{"formula": "Ta5VC3", "sg": "P3m1", "xc": "DFT-HSE06", "remark": "doubtful: it includes the strain energy of another functional's geometry", "energy of formation [eV/atom]": -0.7}
{"formula": "ScGeTe3", "sg": "P-31m", "xc": "SevenNet-0+D3(BJ) (machine-learned potential)", "energy of formation [eV/atom]": -0.7}
{"formula": "ScZr2Zn", "sg": "I-4m2", "xc": "DFT-HSE06", "energy of formation [eV/atom]": 0.0}
{"formula": "NaCaYF6", "sg": "P3", "xc": "mBEEF", "energy of formation [eV/atom]": -4.1}
{"formula": "LaCo2Sn2B", "sg": "P4/mmm", "xc": "DFT-r2SCAN", "energy of formation [eV/atom]": -0.3}
{"formula": "MoCo3", "sg": "Pmmn", "xc": "optPBE-vdW", "energy of formation [eV/atom]": -0.1, "lab value": "MoCo3 (P63/mmc): formation enthalpy -21.2 kJ/mol (298 K, solid-electrolyte emf data)"}
{"formula": "Sr2WAlO6", "sg": "Fm-3m", "xc": "DFT-r2SCAN", "energy of formation [eV/atom]": -3.0}
{"formula": "Zr3TeS3Se2", "sg": "Cm", "xc": "rVV10", "energy of formation [eV/atom]": -1.4}
{"formula": "ordered Sr0.5Ca0.5LaPt4", "sg": "C2/m", "xc": "DFT-HSE06", "energy of formation [eV/atom]": -1.0}
{"formula": "Zr4Rh4Bi3Sb", "sg": "P-43m", "xc": "optB88-vdW", "energy of formation [eV/atom]": -0.8}
{"formula": "B2Al2N3As", "sg": "Pmm2", "xc": "optB88-vdW", "energy of formation [eV/atom]": -0.8}
{"formula": "Cd4PbS3Se2", "sg": "Imm2", "xc": "DFT-r2SCAN", "energy of formation [eV/atom]": -0.7}
{"formula": "TaVMoIr", "sg": "F-43m", "xc": "SCAN", "energy of formation [eV/atom]": -0.5}
{"formula": "ordered In0.25Al0.75P0.5Sb0.5", "sg": "Cmm2", "xc": "DFT-r2SCAN", "energy of formation [eV/atom]": -0.4}
{"formula": "Sr2AuP", "sg": "Fm-3m", "xc": "TM", "energy of formation [eV/atom]": -0.8}
{"formula": "NaSnAs", "sg": "R3m", "xc": "DFT (LDA)", "energy of formation [eV/atom]": -0.3}